Task: estimate the r²SCAN result for La₂PtAu (R3m, #160).
Answer: ρ_ph(300 K) in the ab plane 34.80 μΩ-cm, c-axis resistivity due to electron-phonon scattering at 300 K 44.60 μΩ-cm, electron-phonon coupling constant λ 0.316 and mean free path l_e of conduction electrons at 300 K 6.861 nm

Q: What does r²SCAN give for KCaBr₃ (Cmcm, #63) (-2.25% biaxial strain in the (001) plane)?
A: The calculated lowest direct bandgap is 5.133 eV.

Task: estimate the r²SCAN result for SnC (Imm2, #44) (on the lattice of GeC).
Answer: calculated band gap E_g 0.00 eV

Q: What does DFT-LDA give for Ba₂ZrTaO₆ (Fm-3m, #225)?
A: The electronic DOS in a window of about ±0.2 eV centered on the Fermi energy is 0.182 states/eV per atom.

Task: estimate the r²SCAN result for LuZrPSe (R3m, #160) (on the lattice of ScZrPSe).
Answer: average nearest-neighbor distance 2.630 angstrom and mean bond length between the Lu site and its 6 nearest neighbours 2.747 angstrom

Q: What does PET-OMat-S (machine-learned potential) give for RuGe₂Al₆ (P-62m, #189)?
A: The enthalpy of formation is -0.17 eV per atom.

Q: What does HSE03 give for AgCuMn₂O₄ (P-6m2, #187) (remark: not the ground state)?
A: The calculated band gap E_g is 0.00 eV.

Task: estimate the DFT-LDA result for PdGeS₄ (P2/m, #10) (remark: without LO-TO splitting).
Answer: ω_max(Γ) 360 cm-1

In experiments on In4Te3 (Pnnm), the volume is 31.62 Å³/atom (diffraction).
Q: What does DFT-LDA give for In₄Te₃ (R-3m, #166)?
A: The average volume per atom is 28.9 Å^3/atom.

Task: estimate the r²SCAN result for AlB₃N₃Sb (R3m, #160) (remark: without LO-TO splitting).
Answer: ω_max(Γ) 1224 cm-1

Q: What does PET-OMAD-S (machine-learned potential) give for TaVSi₂ (P2/m, #10)?
A: The polycrystalline shear modulus in the Voigt-Reuss-Hill approximation is 59.16 GPa, the Hill Young's modulus E_H is 159.3 GPa, the Poisson's ratio ν_H in the Hill approximation is 0.346, the polycrystalline longitudinal elastic wave velocity v_l is 5.438 km s⁻¹, the polycrystalline transverse sound velocity is 2.640 km s⁻¹ and the Debye temperature Θ_D from the average sound velocity is 365.7 K.

Experimentally, Al0.25Ga0.25In0.5P (alloy, F-43m) has a band gap of 2.25 eV (disordered alloy, at direct-indirect crossover composition).
Task: estimate the DD-PBE0 result for In2GaAlP4 (Pm).
Answer: calculated band gap E_g 1.64 eV

Q: What does SevenNet-l3i5 (machine-learned potential) give for Y₂NiZn (Amm2, #38) (remark: without LO-TO splitting)?
A: The ω_max(Γ) is 168 cm-1.

Q: What does DFT-LDA give for Mg₂C₃ (C2/m, #12)?
A: The average volume per atom is 10.4 Å^3/atom.

Q: What does r²SCAN give for Li₂Ge₄Sb₅As (Cm, #8)?
A: The density is 4.848 g/cm^3, the average nearest-neighbor distance is 2.549 angstrom, the lattice parameter a is 7.554 angstrom, the unit-cell parameter b is 12.73 angstrom, the c is 7.559 angstrom and the conventional unit cell angle β is 111.4 °.

Task: estimate the SCAN+rVV10 result for Hf₂SnPtSe₈ (P2/m, #10).
Answer: electronic DOS in a window of about ±0.4 eV centered on the Fermi energy 0.223 states/eV per atom

Task: estimate the optB88-vdW result for Na₄BaP₂ (R-3m, #166).
Answer: enthalpy of formation -0.62 eV per atom

Task: estimate the MACE-MPA-0 (machine-learned potential) result for Ag₂VPO₆ (C2/m, #12) (+2% biaxial strain in the (010) plane).
Answer: E(ε) − E(0) 2.984 meV atom⁻¹ and mean biaxial stress (tension positive) 1.740 GPa

Task: estimate the DFT-LDA result for Fe₂CuAl₃ (P4/mmm, #123) (+0.75% uniaxial strain along [110]).
Answer: magnetic moment per atom 0.04 μ_B/atom

Task: estimate the GGA-PBEsol result for Cu₄SnPbTe₆ (Cm, #8).
Answer: average volume per atom 28.4 Å^3/atom

Task: estimate the GGA-PBEsol result for Ag₂InAlS₂Se₂ (P1, #1) (remark: without LO-TO splitting).
Answer: ω_max(Γ) 415 cm-1

Experimentally, MgSiO3 (enstatite, Pbca) has a Debye temperature of 731 K (298 K, from elastic constants, from room-temperature elastic moduli). Experimentally, MgSiO3 (perovskite, Pnma) has a transverse speed of sound of 6.69 km/s (298 K).
Task: estimate the GGA-PBEsol result for MgSiO3 (C2/m).
Answer: polycrystalline transverse sound velocity 5.047 km s⁻¹ and Debye temperature Θ_D from the average sound velocity 773.0 K

Task: estimate the GGA-PBEsol result for Fe₂Pt₃Ni (C2/m, #12) (remark: without LO-TO splitting).
Answer: ω_max(Γ) 243 cm-1

Q: What does RS-DDH give for Cu₂CdGeS₃Te (Cm, #8)?
A: The calculated band gap E_g is 0.96 eV.